Calculated properties

Task: estimate the DFT (r2SCAN) result for the point defect Sb_Ta in TaNbVN₃ in P3m1 (1 in every 4 substituted).
Answer: cell length a 2.897 Å, c-axis lattice parameter 8.501 Å, doped-site bond distance d_avg, averaged over the 6 nearest neighbours 2.345 Å and relative change in mean atomic volume 1.589 %

Q: What does MACE-MPA-0 (machine-learned potential) give for HfTi₂Nb₃CN₅ in Cm?
A: The G_Hill is 119.4 GPa, the modulus of elasticity (Hill average) is 310.8 GPa and the maximum zone-centre phonon frequency ω_max of the modelled cell is 592.9 cm^-1.

Q: What does PBE+D3(BJ) give for a 2D sheet of MoSSe in P3̄m1 (3 layers thick)?
A: The nearest-neighbor distance averaged over all atoms is 2.445 Å, the thickness d from the bottommost to the topmost atom is 15.70 Å and the average layer-to-layer distance is 6.229 Å.

Q: What does vdW-DF-cx give for the neutral point defect Hᵢ in ordered W₀.₅Mo₀.₅Se₂ in P6̄m2 (relative to the pure elements, supercell of 24 atoms) (remark: doubtful: it includes the strain energy of another functional's geometry)?
A: The formation enthalpy is 0.91 eV.

Task: estimate the DFT (PBEsol) result for the (112̄0) surface of ordered In₀.₅Ga₀.₅As₀.₅Sb₀.₅ in P3m1 (8.6 Å thick).
Answer: ionization potential (IP) 4.91 eV

Q: What does DFT-LDA give for the (112̄0) surface of Ge₂Si in P3m1 (7.9 Å thick hydrogen-passivated film) (remark: doubtful: it includes the strain energy of another functional's geometry)?
A: The surface formation energy with respect to the bulk and H₂ molecules is 0.185 J m-2.

Q: What does DFT (PBEsol) give for CsCl-type LiPd?
A: The cell length a is 2.940 Å, the mass per unit volume is 7.411 g cm⁻³, the nearest-neighbor distance averaged over all atoms is 2.546 Å and the shortest interatomic distance is 2.546 Å.
Measurements on it find a = 2.986 Å (diffraction).

Q: What does PET-OMat-S (machine-learned potential) give for a 2D sheet of SnPtSe₄ in C2/m (1L) (remark: doubtful: it includes the strain energy of another functional's geometry)?
A: The formation energy per atom is -0.39 eV atom⁻¹.

Task: estimate the DFT (PBE) result for the (1 0 0) surface of TiVO₄ in I4̄m2 (3.8 Å thick).
Answer: E_vac − EF 4.74 eV

Q: What does DFT (PBEsol) give for the (1 0 0) surface of CoCu₄ in C2/m (7.3 Å thick)?
A: The E_vac − EF is 4.77 eV.

Task: estimate the PBE+D3(BJ) result for the (1 1 0) surface of α-Ca (5.8 Å thick).
Answer: DOS within ~0.2 eV of EF 1.620 states/eV per atom

Task: estimate the DFT (PBEsol) result for a neutral Li vacancy in LiPdGa2 in Fm-3m (32-atom cell, from the pure elements).
Answer: formation enthalpy 0.61 eV

Q: What does r2SCAN+rVV10 give for the point defect Sb_Se (next to 3 Zr) in ZrMoSe₄ in P6̄m2 (1 in every 16 substituted)?
A: The DOS within ~0.4 eV of EF is 0.288 states/eV per atom.

Q: What does DFT (r2SCAN) give for the (112̄0) surface of Zr₂AlC MAX phase in P6₃/mmc (6.6 Å thick)?
A: The DOS within ~0.2 eV of EF is 0.606 states/eV per atom.

Q: What does DFT (PBE) give for the (10-10) surface of TiCrP in P-62m (22.2 Å film) (remark: doubtful)?
A: The DOS within ~0.2 eV of EF is 0.669 states/eV per atom.

Q: What does DFT-LDA give for the (0 1 0) surface of ordered Mg₀.₅Zn₀.₅O in Cm (4.9 Å thick)?
A: The surface energy per unit area is 1.66 J m-2.